KCoO2 in Cmme / LDA+U / largest spin moment on one atom 2.866 μB
monoclinic Co1 O10 P2 Sn2 in P2₁/c / PBE+U / largest spin moment on one atom 2.740 μB
Sr3Mn2SbO8 in Pmm2 / PBE+U / largest spin moment on one atom 3.660 μB
tetragonal As1 Mn2 Na2 Sb1 in P4mm / PBEsol / largest spin moment on one atom 3.442 μB
orthorhombic K1 O1 Se1 Ti1 in Pmm2, under biaxial strain of +1.5% in the (100) plane / HSE03 / largest spin moment on one atom 0.874 μB
CrNbO4 in I-4m2, +0.5% biaxial strain in the (110) plane / r²SCAN / largest spin moment on one atom 2.854 μB / energy relative to the unstrained cell 0.319 meV/atom / mean in-plane stress, positive in tension 1.084 GPa
WTi3O8 in C222, -3% biaxial strain in the (010) plane / PW91 / largest spin moment on one atom 0.508 μB
BaSrRu2O6 in P4/mmm / LDA (remark: doubtful) / largest spin moment on one atom 0.968 μB
rhodochrosite (manganous carbonate), under biaxial strain of -1.5% in the (10-10) plane / r²SCAN / largest spin moment on one atom 4.555 μB / energy relative to the unstrained cell 2.590 meV/atom / mean in-plane stress, positive in tension -2.739 GPa [expt.: unstrained MnCO3 (calcite, R-3c): ordered moment = 5 μB (for Mn)]
pyrochlore Y₂Mn₂O₇, under biaxial strain of +0.75% in the (001) plane / PBEsol / largest spin moment on one atom 2.783 μB / energy relative to the unstrained cell 1.299 meV/atom / mean in-plane stress, positive in tension 2.825 GPa
Ni3Pt in Pm-3m, on the lattice of Ni3Fe / PBEsol / largest spin moment on one atom 0.593 μB
rhombohedral silver chromium diselenide (AgCrSe₂) in R3m, ↑↓↑↓ spin stacking of (0001) planes / HSE03 / largest spin moment on one atom 3.124 μB [expt.: AgCrSe2 (layered R3m, ordered Ag): ordered moment = 2.58 μB (for Cr, 1.5 K, neutron powder diffraction)]